Simulation summary

Li4CuGa2SbS8 (space group Pmn21)
functional: an optimally tuned hybrid with spin-orbit coupling
calculated E_g: 2.72 eV

Sc2GdRb3O6 (space group C2/m, monoclinic)
functional: HSE
calculated E_g: 4.73 eV

Ca3SiO4(O2) (space group C2/c)
functional: HSE
calculated E_g: 5.84 eV

Al4AgNa3O8 (space group P-4, tetragonal)
functional: r²SCAN
calculated E_g: 2.70 eV

NaGeP (space group P63mc, hexagonal)
functional: HSE
calculated E_g: 1.10 eV

TiSr2GeO6 (space group Fm-3m, cubic)
functional: HSE
calculated E_g: 4.46 eV

Yb3AsN (space group Pm-3m, cubic)
functional: HSE
calculated E_g: 0.00 eV

Mo15Se19 (space group P63/m)
functional: HSE
calculated E_g: 0.00 eV

RhYO3 (space group Pnma, orthorhombic), start: r²SCAN
functional: GW (G0W0@r²SCAN)
calculated E_g: 2.12 eV

MnZn2Te3 (space group Cmc21, orthorhombic)
functional: HSE
calculated E_g: 2.63 eV

SnMgCa2Te4 (space group R-3m, rhombohedral)
functional: HSE
calculated E_g: 1.81 eV

TlAcTe2 (space group R-3m), start: r²SCAN
functional: GW (G0W0@r²SCAN)
calculated E_g: 2.11 eV

Sn2Cu5V (space group Pm, monoclinic)
functional: HSE
calculated E_g: 0.00 eV

InPd2Ni2Ac4La (space group P2/m, monoclinic)
functional: r²SCAN
calculated E_g: 0.00 eV

CdCa2O3 (space group C2/m, monoclinic)
functional: an optimally tuned hybrid with spin-orbit coupling
calculated E_g: 4.70 eV

Ti3Te2O12 (space group P-31c, trigonal)
functional: r²SCAN
calculated E_g: 2.60 eV

BaRa4O5 (space group I4/m, tetragonal)
functional: HSE
calculated E_g: 3.09 eV

Ga2Mn2Se5 (space group P-3m1, trigonal)
functional: HSE
calculated E_g: 0.73 eV

PbSr7O8 (space group Fm-3m, cubic)
functional: HSE
calculated E_g: 3.82 eV

LiNa2As (space group P63/mmc, hexagonal)
functional: HSE
calculated E_g: 1.12 eV

ZnMg2O3 (space group Cmcm, orthorhombic)
functional: HSE
calculated E_g: 4.20 eV

InCd2Mg6Se9 (space group P1, triclinic)
functional: HSEsol
calculated E_g: 1.07 eV

Mg10Sb2Te7 (space group Imm2, orthorhombic)
functional: HSE
calculated E_g: 2.53 eV

ScSbTe3 (space group Pnma, orthorhombic)
functional: HSE06+D3
calculated E_g: 1.07 eV

AlGaO3 (space group R3c, rhombohedral)
functional: r²SCAN
calculated E_g: 4.80 eV
observed: AlGaO3 (alloy, R-3c): band gap = 6.45 eV (film, XPS energy-loss onset)

RhTbO3 (space group P21/m, monoclinic)
functional: HSE
remark: 4f levels left out
calculated E_g: 2.53 eV

LaIr3O6 (space group C2/m)
functional: HSE
calculated E_g: 3.33 eV

layered hexagonal MoMgN2
functional: DD-RSH-CAM with spin-orbit coupling
calculated E_g: 1.28 eV

UCa3Si2O10 (space group C2/m, monoclinic)
functional: HSE
calculated E_g: 3.92 eV

Y3Al5O12 garnet
functional: HSE
calculated E_g: 6.26 eV
observed: band gap = 8.0 eV

BaFeO3 (space group R3m)
functional: r²SCAN+U
calculated E_g: 0.92 eV

Cd2TeS (space group P3m1, trigonal)
functional: HSE
calculated E_g: 0.89 eV